crystal  symmetry  case  functional  remark  net magnetic moment μ [μ_B/atom]  experiment
HfVSe2Te2  P3m1  -  r²SCAN+D3(BJ)  -  0.20  -
AcRuCoO6  P312  -2% biaxial strain in the (10-10) plane  PBEsol  -  0.21  -
Mg2GdAg  I4/mmm  at 3 GPa  PBEsol+U+SOC  -  0.00  -
FeAu2In  Pmmm  +3% uniaxial strain along [100]  r²SCAN  -  0.00  -
MnFe3In4  P4/mmm  -  LDA  doubtful: it relaxed to a cell whose proportions differ from the given one's by over 8%  0.74  -
MnFe3S4  P-42m  -  PBEsol  -  0.13  -
CoIr  P3m1  -  optB88-vdW  -  0.76  -
SmAsO4  I41/a  -0.8% biaxial strain in the (001) plane  PBEsol  -  0.83  -
C8H20AsLiO4  C2/c  -  LC-ωPBE  -  0.06  -
fct FePt  -  +3% shear strain between [110] and [001]  TM  -  1.64  unstrained FePt (P4/mmm): net moment = 1.7 μB/atom
Ru4FeAl3  P4/mmm  -0.75% uniaxial strain along [001]  MS-PBEl  -  0.00  -
CeRu2As2  I4/mmm  -1% biaxial strain in the (001) plane  PBEsol+SOC  -  0.08  unstrained CeRu2As2 (I4/mmm): saturation moment per atom = 0.234 μB (powder, in a saturating field, along c, 2 K, high-field magnetisation along the easy axis)
PtFe6Ni7  P4/mmm  at 3 GPa  PBEsol  -  1.42  -
Cu2FeGeSe4  Pmn21  -  r²SCAN  not the ground state  0.50  -
Nb2WVSe8  Cmmm  -  r²SCAN+rVV10  -  0.13  -
Hf2MnPt9  P4/mmm  -  BEEF-vdW  -  0.38  -
NbW2Mo3Co7  R3m  -  v2-sregTM  -  0.21  -
TiNbF6  Fm-3m  -  PBEsol  doubtful: a missing or small moment may come from starting with too little spin, or none  0.05  -
Gd2Cu2AlGa5  Amm2  -  HSE06  -  1.43  -
Fe2Co5Ni5  C2/m  +1% biaxial strain in the (010) plane  HSE06  -  1.66  -
Co7Sn  Fm-3m  on the lattice of Pd7Sn  SCAN  -  1.50  -
Co5Pt6  Immm  -  HSE06  doubtful: it relaxed to a cell whose proportions differ from the given one's by over 8%  1.23  -
Mn9Cd3CN2  P-3m1  -  PBEsol  -  1.01  -
Dy2RePt3Si4  P-4m2  -  HSE12  -  1.01  -